Computed values

MoAlGe (Fdd2), hydrogen at an interstitial site; r2SCAN meta-GGA; binding energy of a single interstitial H atom: -0.39 eV; volume change on inserting one H atom: 2.9 Å³; H-induced change in net cell magnetic moment (one atom added): 0.00 μB
NaLi3F4 (Pm-3m); r2SCAN meta-GGA; B0: 68 GPa
Mg2BN2Br (P-6m2); r2SCAN meta-GGA; volume per atom: 15.8 Å³/atom
Ni3Te4 (P-3m1); r2SCAN meta-GGA; ΔEf: -0.18 eV atom⁻¹
TlMo2O5 (C2/m); r2SCAN meta-GGA; volume per atom: 13.4 Å³/atom
Hf2SnO6 (P42/mnm); HSE06 hybrid DFT; ΔEf: -2.94 eV atom⁻¹
Mg4As2Te (R-3m), hydrogen at an interstitial site; the study of a defect (r²SCAN, against HSE06's band edges); defect formation energy (DFE) with EF at the center of the band gap, under defect-favoring growth conditions: 1.83 eV
Mg2HfTiO6 (Ibca), neutral oxygen vacancy; r²SCAN+U; change in total supercell magnetisation on introducing a vacancy: 2 μB
langbeinite-type Rb2Mg2(SO4)3; r2SCAN meta-GGA; B0: 61 GPa
InTe (C2/m), (20-1)-oriented surface, against: TiO2; band alignment (HSE06, as a correction to r²SCAN+rVV10); ΔEc vs rutile TiO2 (HSE06, most stable face): 1.06 eV; HSE06 hole injection barrier from rutile TiO2: -3.17 eV; HSE06 minimum band offset relative to rutile TiO2: -3.17 eV
Bi2NbO4Cl3 (P21/m); r²SCAN+rVV10; net magnetic moment μ: 0.00 μB per atom
TlVO3 (Pbcm); HSE06 hybrid DFT; ΔEf: -1.98 eV atom⁻¹
MgGa2Te2Se2 (C2); derived from HSE06, and from the study of doping limits (r²SCAN+rVV10, against HSE06's band edges); energy difference between the n-type and p-type doping limits: 0.74 eV
TiSb2 (Pnnm); r²SCAN+rVV10; volume per atom: 22.0 Å³/atom; vs measured: TiSb2 (I4/mcm): volume = 21.51 Å³/atom (293 K, diffraction)
CoNiSi2 (P21/m), (111)-oriented surface, without spin polarization; r2SCAN meta-GGA; WF: 4.72 eV
Cu3AsO4 (I-42m), (111)-oriented surface; r²SCAN+rVV10 (remark: perhaps lowered by a distortion); surface formation energy: 0.25 J/m²
Ti9Cd2Tl2Al2C5 (R3m); r²SCAN+rVV10; net magnetic moment μ: 0.00 μB per atom
V10Re3Fe3Sb2 (I4/mmm); r2SCAN meta-GGA; ΔEf: -0.23 eV atom⁻¹
CaRh2B2 (Fddd); r2SCAN meta-GGA; modulus of elasticity in shear: 58 GPa; modulus of elasticity: 155 GPa
CuNi2Te2 (Pmm2); r²SCAN+rVV10; volumetric mass density: 8.32 g cm⁻³; decomposition energy ΔEd (compound minus competing phases): 87 meV per atom; atomisation energy per atom: 3.87 eV atom⁻¹; DOS at the Fermi level: 0.60 per eV per atom
InGaTa4Te4 (Pbam); r2SCAN meta-GGA; elongation of the equilibrium morphology: 9.88; flatness of the Wulff construction: 1.06; relative area of the most exposed facet family in the Wulff construction: 66 %; mean specific surface energy of the Wulff polyhedron: 0.13 J/m²; formation energy of a 5 nm nanoparticle: -0.328 eV atom⁻¹; Wulff crystal sphericity: 0.57
Hf2CuBi2 (I4/mmm); r²SCAN+rVV10; B0: 51 GPa
Al2V2O7 (C2/c); HSE06 hybrid DFT (remark: the magnetic order is undecided); site magnetic moment (max.): 0.73 μB; volume magnetization μ0M: 0.19 T; ferromagnetic stabilization energy relative to the lowest competing magnetic order: -1 meV per magnetic atom
gamma-TiAl (P4/mmm), (101)-oriented surface; r2SCAN meta-GGA; surface formation energy: 1.80 J/m²
GaIrV2O8 (Cm); r²SCAN+U; volume per atom: 10.1 Å³/atom
Hg4Ti2Te3S (P-3m1); r2SCAN meta-GGA; ΔEf: -0.56 eV atom⁻¹
Cs2Cd2AsI3 (P-4m2); HSE06 hybrid DFT; calculated Eg^dir: 2.31 eV; calculated Eg^SOC: 2.12 eV
Ca3Mg2Te5 (P63/mmc), (10-12)-oriented surface; r²SCAN+rVV10; surface formation energy: 0.71 J/m²
KLa2AlSe5 (I4/mcm); HSE06 hybrid DFT; calculated Eg^dir: 1.47 eV; calculated Eg^SOC: 1.47 eV
Na3Bi2O6 (P2); a learned potential, on a structure that the potential relaxed and DFT didn't; equilibrium volume V0 from ML force field relaxation only (no DFT relaxation): 14.30 Å³/atom; E_f (MLIP energy and geometry, not DFT-relaxed): -1.340 eV atom⁻¹; energy relative to competing phases from a machine-learning potential, on a geometry optimized with the potential but not with DFT: 59 meV per atom
Mn3SnBi (R-3m), (0001)-oriented surface, slab: large; RPBE; H adsorption energy (RPBE): -0.47 eV; Cl adsorption energy (RPBE): -1.34 eV; difference in energy of adsorption (H minus Cl) at the GGA-RPBE level: 0.87 eV
TiNb10VB24 (P-6m2), (0001)-oriented surface; r2SCAN meta-GGA; surface formation energy: 3.00 J/m²